Computed values

With HSE06, we obtain for orthorhombic Cr₂WCo₅ (Cmmm) (remark: doubtful: the cell isn't fully relaxed; without LO-TO splitting) a highest Γ-point phonon frequency of 287 cm^-1.

With PBEsol, we obtain for tetragonal tungsten digermanide (I4/mmm) (+1.2% biaxial strain in the (001) plane) a density of electronic states g(E) within roughly 0.2 eV on either side of the Fermi level of 0.269 states/eV per atom, an average vF of 4.426 10⁵ m/s, an E(ε) − E(0) of 5.439 meV atom⁻¹ and an average in-plane stress (tensile positive) of 4.891 GPa.

With r2SCAN, we obtain for tetragonal CrNi₅P (P4/mmm) (remark: doubtful: it includes the strain energy of another functional's geometry) a formation energy of -0.2 eV/atom.

Calculations on triclinic ordered Zn₀.₈Hg₀.₂Se₀.₂Te₀.₈ (P1) (+2.4% biaxial strain in the (001) plane, other dimensions held) with PBEsol yield a calculated energy band gap of 0.4 eV.

With HSE06, we obtain for triclinic Sr₂Te₃ (P1̄) (remark: doubtful) a hole effective mass (harmonic mean over directions) of 0.723 mₑ.

Calculations on orthorhombic Ni₂In (Cmcm) (-1.5% uniaxial strain along [100]) with r2SCAN yield a lattice constant a of 3.515 Å, a cell length b of 11.67 Å, a c-axis length of 3.950 Å, a mass per unit volume of 9.515 g cm⁻³, an average distance from each atom to its closest neighbor of 2.542 Å and a shortest Ni–X distance (X in the first shell) of 2.537 Å.

Calculations on orthorhombic ordered Ba₀.₅Sr₀.₅PF₅ (Imm2) with r2SCAN yield a formation energy of -3.1 eV/atom.

Calculations on trigonal Mg₂In₂S₃Te₂ (P3̄m1) with rev-vdW-DF2 yield a formation energy of -0.9 eV/atom.

With r2SCAN, we obtain for hexagonal Co₄PdNi (P6̄m2) a vt (polycrystal) of 3.219 km/s and a Debye temperature from elastic wave velocities of 473.7 K.

Calculations on 1T-hafnium(IV) sulfide (P3̄m1) with r2SCAN+D3(BJ) (remark: without LO-TO splitting) yield a highest Γ-point phonon frequency of 339 cm^-1. Experiment gives it a highest zone-centre phonon of 337.4 cm⁻¹ (1T, single crystal, 300 K, Raman scattering).

With optPBE-vdW, we obtain for δ′-niobium(III) nitride (+1.5% uniaxial strain along [11-20]) a density of electronic states g(E) within roughly 0.2 eV on either side of the Fermi level of 0.212 states/eV per atom, an average vF of 4.345 10⁵ m/s, an E(ε) − E(0) of 3.388 meV atom⁻¹ and a tension-positive uniaxial stress of 6.904 GPa.

Calculations on trigonal WInO₄ (P3̄m1) with r2SCAN (remark: doubtful) yield a hole effective mass (harmonic mean over directions) of 3.145 mₑ.